First-principles data

DFT-r2SCAN predicts that CrRh<sub>6</sub>In<sub>5</sub> [Cmmm] has a largest sphere-integrated spin magnetic moment of 3.41 μB.
r²SCAN+rVV10 gives RbGd2AgS4 [Cmcm] a largest sphere-integrated spin magnetic moment of 6.96 μB and a relative energy of the lowest-lying non-altermagnetic spin structure (lowest altermagnet taken as zero) of -3.2 meV per magnetic atom.
DFT-r2SCAN predicts that ScFe<sub>4</sub>Sb<sub>12</sub> [Im-3] has a largest sphere-integrated spin magnetic moment of 1.39 μB and a relative energy of the lowest-lying non-altermagnetic spin structure (lowest altermagnet taken as zero) of -7.4 meV per magnetic atom.
DFT-r2SCAN predicts that Ti<sub>4</sub>Pt<sub>2</sub>In<sub>5</sub> [P2/m] has a largest sphere-integrated spin magnetic moment of 0.60 μB.
DFT-r2SCAN gives CeIrIn<sub>5</sub> [P4/mmm] a largest sphere-integrated spin magnetic moment of 0.95 μB.
r²SCAN+U gives FeInVF<sub>6</sub> [C2] a largest sphere-integrated spin magnetic moment of 3.46 μB.
DFT-r2SCAN gives RbCuMnS<sub>2</sub> [I-4m2] a largest sphere-integrated spin magnetic moment of 3.97 μB.
DFT-r2SCAN gives YbAg<sub>2</sub> [I4/mmm] a largest sphere-integrated spin magnetic moment of 0.21 μB.
r²SCAN+U gives BaMnF<sub>4</sub> (barium manganese fluoride) [I4<sub>1</sub>/amd] a largest sphere-integrated spin magnetic moment of 4.07 μB. As measured, BaMnF4 (Cmc21) has an ordered moment of 4.8 μB (for Mn, neutron diffraction).
DFT-r2SCAN predicts that Y<sub>2</sub>Ti<sub>2</sub>GeSi [P4mm] has a largest sphere-integrated spin magnetic moment of 0.71 μB.
r²SCAN+U gives Rb<sub>2</sub>WCl<sub>2</sub>F<sub>4</sub> [C2/m] a largest sphere-integrated spin magnetic moment of 0.90 μB.
r²SCAN+U predicts that MgMnVO<sub>4</sub> [C222<sub>1</sub>] has a largest sphere-integrated spin magnetic moment of 4.00 μB and a relative energy of the lowest-lying non-altermagnetic spin structure (lowest altermagnet taken as zero) of -9.5 meV per magnetic atom.
DFT-r2SCAN predicts that SrLaMg<sub>2</sub>Co [P4/mmm] has a largest sphere-integrated spin magnetic moment of 0.81 μB.
r²SCAN+U gives K<sub>4</sub>MnMo<sub>3</sub>O<sub>12</sub> [P-1] a largest sphere-integrated spin magnetic moment of 4.10 μB.
DFT-r2SCAN gives Fe<sub>2</sub>IrPt<sub>5</sub> [Pbam] a largest sphere-integrated spin magnetic moment of 3.56 μB and a relative energy of the lowest-lying non-altermagnetic spin structure (lowest altermagnet taken as zero) of -52 meV per magnetic atom.
DFT-r2SCAN predicts that TiCoCuZn [F-43m] has a largest sphere-integrated spin magnetic moment of 1.59 μB.